DFT results

- Ir3Zr5 (space group P63/mcm), Ir-site Au, 16.7% Au-doped: DFT (r2SCAN) density of states within about 0.4 eV of the Fermi energy 0.859 states/eV per atom
- Cs2MgBr4 (space group I4/mmm): DFT (PBEsol) ΔE_f -1.83 eV/atom
- MgO (space group Fm-3m), Co substituting for Mg, 1 in 27: PBE0 (remark: doubtful) computed maximum gap around the Fermi energy 4.391 eV; vs experimental value: undoped MgO (Fm-3m): band gap = 7.67 eV (ground-state structure, not zinc-blende; at Γ)
- Mn2La2O3Se2 (space group I4/mmm), (100) face, film 6.0 angstroms in thickness: hybrid DFT (HSE06) (remark: not the ground state) computed band gap E_g 0.00 eV; vs experimental value: bulk Mn2La2O3Se2 (I4/mmm): optical gap = 1.38 eV (powder, absorption onset)
- SnIrHf (space group F-43m): DFT (PBEsol) mean atomic volume 20.8 Å³ per atom
- CuRu3Ta2Ti2 (space group R3m), Cu-site Pt, 1 in every 4 substituted: DFT (r2SCAN) density of states within about 0.4 eV of the Fermi energy 0.703 states/eV per atom
- SnIn3 (space group I4/mmm): DFT (r2SCAN) ΔE_f 0.06 eV/atom
- ScTaCr4 (space group F-43m), Ti substituting for Sc, 1 in 4: PET-MAD-S 1.6 (machine-learned potential) substitution energy E_sub -0.69 eV
- Mg2BrI3 (space group Pm), neutral vacancy on the I sublattice (site 1 of 3), 24 atoms/cell: SCAN+rVV10 net μ_spin per cell 0.999 μB, largest local spin magnetic moment μ_spin 0.042 μB
- V2Ta3C5 (space group C2/m), C-site P (next to 3 Ta and 3 V), 1 in every 15 substituted: r2SCAN+SOC density of states within about 0.4 eV of the Fermi energy 0.350 states/eV per atom
- NiMgN (space group P4/mmm): DFT (PBEsol) (remark: without LO-TO splitting) ω_max(Γ) 872 1/cm
- Sn2GeTe4 (space group P-1), neutral vacancy on the Te sublattice (5-fold site), 35-site supercell, all Δμ = 0 relative to the elemental phases: DFT (r2SCAN) formation energy 0.83 eV
- MnS (manganese(II) sulfide) (space group I-4m2), S-site Cl, 1 in every 16 substituted: DFT (PBEsol) (remark: doubtful) net μ_spin per cell 0.001 μB, largest local spin magnetic moment μ_spin 3.822 μB
- Ga2In4Te3Se3 (space group Cm), ultrathin sheet, thickness of 2 layers: HSE06+D3 mean distance to the closest neighbouring atom 2.631 Å, height difference Δz between the highest and lowest atoms 14.08 Å, average spacing between adjacent layers 8.688 Å
- Y4SiAs2Se (space group I-4m2), (100) face, film 5.7 angstroms in thickness: DFT-LDA (remark: doubtful: it includes the strain energy of another functional's geometry) surface energy γ 0.91 J m-2
- La2Ca3 (space group R-3m), (11-20) face, film 3.7 angstroms in thickness: DFT (PBEsol) density of states within about 0.2 eV of the Fermi energy 1.830 states/eV per atom
- HgCd7S8 (space group P3m1), neutral vacancy on the Cd sublattice (site 4 of 7), 48 atoms/cell: r2SCAN+rVV10 (remark: doubtful: the moment doesn't fit the electron count, so bands are partly filled on this k-mesh) net μ_spin per cell 1.552 μB, largest local spin magnetic moment μ_spin 0.265 μB
- BiNiLa (space group F-43m), (110) face, film 11.7 angstroms in thickness: BLYP surface energy γ 0.62 J m-2
- beta-gallium(II) sulfide, Ga-site Fe, 1 in every 16 substituted: hybrid DFT (HSE06) (remark: doubtful) computed maximum gap around the Fermi energy 0.933 eV; vs experimental value: undoped GaS (P63/mmc): band gap = 2.5 eV
- SnPt2Ca2 (space group Immm), (100) face, film 6.7 angstroms in thickness: DFT (r2SCAN) work function φ 3.43 eV
- NiIr4Ru4 (space group I4/mmm), (110) face, film 11.3 angstroms in thickness: DFT (PBEsol) work function φ 5.37 eV
- In2GeSiO7 (space group Cm), Pb substituting for In, 1 in 6: hybrid DFT (HSE06) (remark: doubtful: it includes the strain energy of another functional's geometry) substitution energy E_sub 2.62 eV
- Hf2Ga2Al (space group Fdd2), (100) surface, 7.0 Å film: DFT (r2SCAN) density of states within about 0.2 eV of the Fermi energy 0.605 states/eV per atom
- Si4C (space group I41/amd), (101) face, film 10.4 angstroms in thickness: HSE12s (remark: doubtful: it includes the strain energy of another functional's geometry) surface energy γ 1.30 J m-2